## VIr3In2 (P4/mmm)
r2SCAN-L results
calculated VBM–CBM gap: 0.00 eV

## (001) NbW6Mo5 surface (Immm), 6.7 Å slab
HSE06 results
calculated VBM–CBM gap: 0.00 eV

## TiCuGeSi (P4/nmm), (100) surface, 9.0 Å film
HSE06 results
calculated VBM–CBM gap: 0.00 eV

## Zn2SiF8 (C2/m), (010) surface, 9.7 Å film
HISS results
calculated VBM–CBM gap: 7.28 eV

## CaRhSn2, (001) film, about 15 Å thick, with In for the outermost Sn
rVV10 results
calculated VBM–CBM gap: 0.00 eV

## ZrPd5In4 (P4/mmm), (110) surface, 9.4 Å film
r2SCAN+SOC results
calculated VBM–CBM gap: 0.00 eV

## (10-10) LaScCu4 surface (P6/mmm), 7.3 Å slab
HISS results
calculated VBM–CBM gap: 0.00 eV

## (11-20) Co2NiCu surface (R3m), 7.4 Å slab
HSE12s results
calculated VBM–CBM gap: 0.00 eV

## CsKNH5 (Cm)
HSE06 results
calculated VBM–CBM gap: 4.38 eV

## Mo4ReS9Te (Cm), sheet, 1 layer
HSE06+D3(BJ) results
calculated VBM–CBM gap: 0.00 eV

## Al2Si2O7 (P21/c)
PBEsol results
calculated VBM–CBM gap: 5.02 eV

## ZrTiGe2O8 (Cmm2)
HISS results
calculated VBM–CBM gap: 4.47 eV

## (010) Ca6S5 surface (C2/m), 11.9 Å slab
SOGGA results
calculated VBM–CBM gap: 0.61 eV

## (110) MnFeGa surface (I4mm), 5.5 Å slab
r2SCAN results
calculated VBM–CBM gap: 0.00 eV

## KFeCl4 (P21/c), (001) surface, 14.6 Å film
HSEsol results
remark: doubtful: the run may have ended in a false, metastable or unconverged electronic or spin state
calculated VBM–CBM gap: 3.52 eV

## (110) Ti2WCu surface (P4/mmm), 6.7 Å slab
HSE06 results
calculated VBM–CBM gap: 0.00 eV

## CaLaAlS4 (P21/m)
HSE06 results
calculated VBM–CBM gap: 2.55 eV

## La3Fe2N3P2 (I4/mmm)
LDA results
calculated VBM–CBM gap: 0.00 eV

## (010) TaNb2W2Mo surface (Amm2), 4.5 Å slab
HSE06 results
calculated VBM–CBM gap: 0.00 eV

## SrCaMgP2, (110) film, about 8 Å thick (on the ordered crystal's own axes)
LDA results
calculated VBM–CBM gap: 0.87 eV

## PtSe2Br2 (C2/m), two-dimensional crystal, thickness of 2 layers
LDA results
calculated VBM–CBM gap: 0.70 eV

## Ti3Ta3GeSi2 (P-62m)
r2SCAN+SOC results
calculated VBM–CBM gap: 0.00 eV

## (001) Li2O surface (P42/mnm), 10.7 Å slab
HSE06 results
calculated VBM–CBM gap: 4.44 eV
measured: bulk Li2O (Fm-3m): band gap = 8.0 eV

## Sc4BBrCl4 (C2/m), (010) surface, 5.3 Å film
HSE06 results
calculated VBM–CBM gap: 0.00 eV